Calculated properties

revPBE gives kosmochlor (CrNaSi2O6) a lattice parameter a of 9.799 angstrom, a lattice parameter b of 8.870 angstrom, a c-axis lattice parameter of 5.370 angstrom and a lattice angle β of 107.72 °. Experiment gives it a = 9.567, b = 8.695, c = 5.263 Å (10 K, neutron powder diffraction, on the paper's own axes).
r2SCAN0 predicts that La5Ge3 in P63/mcm has an E_f of -0.9 eV per atom.
PBEsol gives cubic silver(I) phosphate a lattice parameter a of 5.976 angstrom. As measured, it has a = 6.004 Å (cubic, X-ray diffraction).
rVV10 gives calcia an E_f of -3.2 eV per atom. Measurements on it find a formation enthalpy of -635.5 kJ/mol (298.15 K).
r2SCANh gives tetragonal Mo5Si3 in I4/mcm an E_f of -0.4 eV per atom. Experimentally, Mo5Si3 (I4/mcm) has a formation enthalpy of -285 kJ/mol (298 K).
vdW-DF-cx gives zinc-blende cuprous chloride a lattice parameter a of 5.326 angstrom. As measured, it has a = 5.41 Å (cF8).
r²SCAN predicts that tetragonal Nb5Ge3 has a cohesive energy E_coh of 6.02 eV per atom.
optB88-vdW predicts that reedmergnerite (NaSi3BO8) has a volume per atom of 11 A^3/atom. Experiment gives it a volume of 11.30 Å³/atom (diffraction).
vdW-DF3-opt2 gives cobalt antimonate in P42/mnm, #136 a volume per atom of 12 A^3/atom. Experimentally, it has a volume of 11.14 Å³/atom (diffraction).
rev-vdW-DF2 predicts that A-type cerous oxide has a magnetic moment per atom of 0.4 Bohr magnetons per atom.
optB86b-vdW predicts that pyrite-type ruthenium oxide has a magnetic moment per atom of 0.0 Bohr magnetons per atom.
LAK predicts that ferberite (iron(II) tungstate) in P2/c, #13 has a lattice parameter a of 4.747 angstrom, a lattice parameter b of 5.752 angstrom, a c-axis lattice parameter of 5.011 angstrom and a lattice angle β of 89.68 °. As measured, it has a = 4.742, b = 5.722, c = 4.971 Å (synchrotron powder XRD, on the paper's own axes).
r2SCAN+D3 predicts that zinc(II) selenide has a G (polycrystalline average) of 30.2 GPa, a polycrystalline elastic modulus E of 78.9 GPa, an isotropic Poisson's ratio of 0.306, a second-order elastic constant C11 of 92.5 GPa, a second-order elastic constant C12 of 55.6 GPa and a second-order elastic constant C13 of 55.6 GPa. Experimentally, it has a shear modulus of 29.1 GPa, a Young's modulus of 67 GPa (zincblende), a Poisson's ratio of 0.28 (polycrystal, CVD), a C11 of 85.9 GPa (295 K, ultrasonic pulse echo) and a C12 of 48.8 GPa (cubic ZnS structure).
vdW-DF2 gives monoclinic cupric fluoride in P21/c, #14 a volume per atom of 13 A^3/atom. Measurements on CuF2 (P21/c) find a volume of 11.57 Å³/atom (diffraction).
vdW-DF3-opt2 gives farringtonite tribasic magnesium phosphate in P21/c, #14 an E_f of -2.8 eV per atom. Experiment gives Mg3(PO4)2 (P21/c) a formation enthalpy of -3780.7 kJ/mol (298 K).
PBE0 predicts that B1 yttrium monosulfide has a G (polycrystalline average) of 41.9 GPa, a polycrystalline elastic modulus E of 111 GPa, an isotropic Poisson's ratio of 0.320, a second-order elastic constant C11 of 240 GPa, a second-order elastic constant C12 of 33.8 GPa and a second-order elastic constant C13 of 33.8 GPa. Experimentally, it has a shear modulus of 48.88 GPa (NaCl type, polycrystal), a Young's modulus of 125.5 GPa (single crystal, isotropic average of ultrasonic single-crystal elastic constants), a Poisson's ratio of 0.284 (single crystal, isotropic average of ultrasonic single-crystal elastic constants), a C11 of 250 GPa and a C12 of 20 GPa.
vdW-DF2 gives magnesium bromide in P-3m1, #164 an E_f of -1.6 eV per atom. In experiments on MgBr2 (P-3m1), the formation enthalpy is -519 kJ/mol, or -1.79 eV/atom (298 K).
r2SCAN+D4 gives cotunnite (lead dichloride) in Pnma, #62 a computed Eg (direct) of 4.44 eV. In experiments on it, the band gap is 4.88 eV (orthorhombic, 298 K).
r2SCANh predicts that calcium metaniobate in Pbcn, #60 has a lattice parameter a of 14.970 angstrom, a lattice parameter b of 5.770 angstrom and a c-axis lattice parameter of 5.204 angstrom. In the lab, it shows a = 14.986, b = 5.748, c = 5.225 Å (powder, X-ray diffraction, on the paper's own axes).
PBEsol, at 300 K with vibrations, on the crystal relaxed again in that predicts that hcp thulium in P63/mmc, #194 has a volume per atom of 29 A^3/atom. As measured, Tm (P63/mmc) has a volume of 30.10 Å³/atom (diffraction).
vdW-DF2 predicts that wurtzite CdSe in P63mc has an E_f of -0.6 eV per atom. In the lab, it shows a formation enthalpy of -144.8 kJ/mol, or -0.7504 eV/atom (hexagonal, 298 K).
BEEF-vdW predicts that Re2Cd2O7 in Fd-3m, #227 has an E_f of -1.4 eV per atom.
AM05 predicts that bismuth telluride chloride in P63mc, #186 (remark: it relaxed far from the starting structure) has a lattice parameter a of 4.251 angstrom and a c-axis lattice parameter of 18.156 angstrom. Measurements on it find a = 4.241 Å.
optB88-vdW predicts that K3Cr2P3S12 in P21/c (remark: it relaxed far from the starting structure) has an E_f of -0.8 eV per atom.